Computed values

crystal & space group & case & functional & remark & mean atomic volume [Å³ per atom] & measured \\
\hline
orthorhombic ordered TiCl$_{1.5}$Br$_{1.5}$ & Amm2 & - & r2SCAN+D3(BJ) & - & 25.9 & - \\
triclinic ordered GaSe$_{0.25}$S$_{0.75}$ & P1 & - & r2SCAN+D3(BJ) & - & 22.3 & - \\
orthorhombic HgPb$_2$SSe$_2$ & Cmc2$_1$ & - & DFT (LDA) & - & 26.1 & - \\
trigonal IrMoO$_6$Ru & P$\bar{3}$m1 & P$\bar{3}$m1-ordered, unlike-pair fraction 33% & DFT (r2SCAN) & not the ground state & 9.7 & - \\
cubic CuF$_2$ & Pa$\bar{3}$ & - & PET-OMat-S (machine-learned potential) & - & 10.7 & CuF2 (P21/c): volume 11.45 Å³/atom (diffraction) \\
Y4GeBiSe2 & Imma & Imma order with 62% unlike pairs & DFT (r2SCAN) & - & 26.6 & - \\
triclinic ordered Zn$_{0.2}$Cd$_{0.8}$S$_{0.8}$Se$_{0.2}$ & P1 & uniaxial strain ε = -1.5% along [010] & DFT-PBEsol & - & 24.1 & - \\
hexagonal NbS & P$\bar{6}$m2 & +1.5% (0001) biaxial strain & DFT-PBEsol & - & 15.5 & unstrained NbS (P-6m2): volume 15.55 Å³/atom (diffraction) \\
tetragonal Cl$_4$I$_2$K$_2$W & I4/mmm & - & DFT-PBEsol & - & 30.0 & - \\
ilmenite O$_3$SnZn & - & - & PBEsol+D3 & - & 11.4 & - \\
kesterite Cu2ZnGeS4 & I-4 & -2% uniaxial strain along [110] & DFT-PBEsol & - & 18.2 & - \\
hexagonal GaNiTa & P$\bar{6}$2m & - & DFT (r2SCAN) & - & 14.1 & - \\
tetragonal FeO$_6$Pb$_2$Ta & P4/mmm & - & SevenNet-0 (machine-learned potential) & not the ground state & 13.2 & - \\
Ti3S3Se2Te & P3m1 & - & r2SCAN+D3(BJ) & - & 21.4 & - \\
chalcopyrite GeP$_2$Zn & - & - & GAM & - & 20.5 & volume 20.05 Å³/atom (diffraction) \\
monoclinic Ni$_2$O$_7$V$_2$ & C2/c & - & DFT-PBEsol & not the ground state & 12.8 & Ni2O7V2 (P21/c): volume 11.33 Å³/atom (diffraction) \\
V2Ru4ZnSi & P4/nmm & +3% biaxial strain in the (100) plane & DFT (r2SCAN) & - & 13.5 & - \\
monoclinic C$_{12}$H$_9$NOS$_2$ & P2$_1$/c & 1 GPa & r2SCAN+rVV10 & - & 10.0 & C12H9NOS2 (P21/c) at ambient pressure: volume 11.04 Å³/atom (100 K, diffraction) \\
monoclinic CCl$_3$F$_3$Si & C2/m & - & PET-MAD-S 1.6+D3(BJ) (machine-learned potential) & - & 20.5 & volume 21.24 Å³/atom (diffraction) \\
trigonal CGe$_5$Si$_5$Zr & P3m1 & - & DFT-PBEsol & - & 19.8 & - \\
tetragonal Ga$_5$IrNb & P4/mmm & - & DFT-PBEsol & - & 16.2 & - \\
trigonal Ge$_2$NZr$_6$ & P$\bar{3}$1m & +2% (11$\bar{2}$0) biaxial strain & HISS & - & 20.7 & - \\
hexagonal BaRh$_2$Sn & P6$_3$/mmc & - & LDA+SOC & - & 23.8 & - \\
AgCdGaTe2Se & Cc & -1.5% biaxial strain in the (100) plane & hybrid DFT (HSE06) & - & 29.8 & - \\